LDA run on SnS3 (space group P4/mmm) finished: volume = 19.5 Å³ per atom
PET-MAD-S 1.6 (machine-learned potential) run on HgCdMg2S2Se2 (space group Pmm2) finished: volume = 25.9 Å³ per atom
PET-MAD-S 1.6 (machine-learned potential) run on Lu2Ba3O6 (space group I4/mmm) finished: volume = 17.9 Å³ per atom
r2SCAN run on AlGaSc3N5 (space group R3m) finished: volume = 13.0 Å³ per atom
r2SCAN run on Ga3PAs2 (space group I-4m2) finished: volume = 21.9 Å³ per atom
PET-OMAD-S (machine-learned potential) run on PdGe (space group P213), at 15 GPa finished: volume = 14.0 Å³ per atom; vs lab value: PdGe (Pnma) at ambient pressure: volume 15.75 Å³/atom (diffraction)
rigid-ion Morse (force field) run on Zn6GeO8 (space group Fm-3m) finished: volume = 9.7 Å³ per atom
HSE06 run on CuCo2Ti2 (space group Immm) finished: volume = 13.0 Å³ per atom
PET-MAD-S 1.6 (machine-learned potential) run on CaMg6Y (space group P4/mmm) finished: volume = 26.3 Å³ per atom
PET-OMat-S (machine-learned potential) run on AlGaNAs (space group P222_1), -1% biaxial strain in the (010) plane finished: volume = 16.4 Å³ per atom
HSE06 run on Zr6PtSb2 (space group P-62m) finished: volume = 21.8 Å³ per atom
r2SCAN run on wurtz-kesterite copper zinc silicon sulfide, -0.75% biaxial strain in the (001) plane finished: volume = 17.8 Å³ per atom; vs lab value: unstrained Cu2ZnSiS4 (Pmn21): volume 18.26 Å³/atom (296 K, diffraction)
AM05 run on NaHClF (space group Pmn21) finished: volume = 16.9 Å³ per atom
HSEsol run on MoWSiGe3 (space group Cm), +1% uniaxial strain along [100] finished: volume = 14.3 Å³ per atom
BEEF-vdW run on ScBaGeF (space group P4/nmm), +1% biaxial strain in the (110) plane finished: volume = 26.4 Å³ per atom
EAM (force field) run on AgNi4Zr (space group F-43m) finished: volume = 13.3 Å³ per atom
LDA run on CdSnAsSb (space group R3m) finished: volume = 30.0 Å³ per atom
r2SCAN+rVV10+SOC run on InKS (space group P2_1/m) finished: volume = 28.8 Å³ per atom
AFQMC run on RbCaH3 (space group Pm-3m) finished: volume = 18.2 Å³ per atom; vs lab value: volume 18.80 Å³/atom (diffraction)
PBEsol run on Co3Ag2Cu (space group C2/m) finished: volume = 12.8 Å³ per atom
HSE12s run on ScGe2 (scandium digermanide) (space group Cmcm), -1% biaxial strain in the (001) plane finished: volume = 18.0 Å³ per atom
PET-MAD-S 1.6 (machine-learned potential) run on LiCuGa2Se4 (space group I-4), +1.5% uniaxial strain along [110] finished: volume = 22.7 Å³ per atom
HSE03 run on Ni2AgZn (space group P4/mmm) finished: volume = 12.9 Å³ per atom
PET-OMAD-S (machine-learned potential) run on Al3PtRhRu (space group Amm2), -1.5% biaxial strain in the (001) plane finished: volume = 13.1 Å³ per atom
r2SCAN run on Ga4SrBa3Si4 (space group P-6m2) finished: volume = 26.1 Å³ per atom
SevenNet-0 (machine-learned potential) run on Rh3BaB2 (space group P6/mmm), +2% biaxial strain in the (0001) plane finished: volume = 14.9 Å³ per atom
PET-OMat-S (machine-learned potential) run on Ti2Zr3HfN6 (space group P-3m1) finished: volume = 11.2 Å³ per atom
PBE0 run on pyrite-type silica, at 6 GPa finished: volume = 7.1 Å³ per atom; vs lab value: SiO2 (P3221) at ambient pressure: volume 12.56 Å³/atom (298 K, diffraction)
HSE06 run on RuNb2 (space group P-3m1) finished: volume = 16.1 Å³ per atom
PBEsol run on GaAuZr (space group P-6m2) finished: volume = 18.1 Å³ per atom
AM05 run on tetragonal silicon disulfide, +2.25% uniaxial strain along [110] finished: volume = 22.5 Å³ per atom; vs lab value: unstrained SiS2 (I-42d): volume 21.34 Å³/atom (diffraction)
r2SCAN+rVV10 run on Ga3Ni2Co (space group P4/mmm), at 6 GPa finished: volume = 11.3 Å³ per atom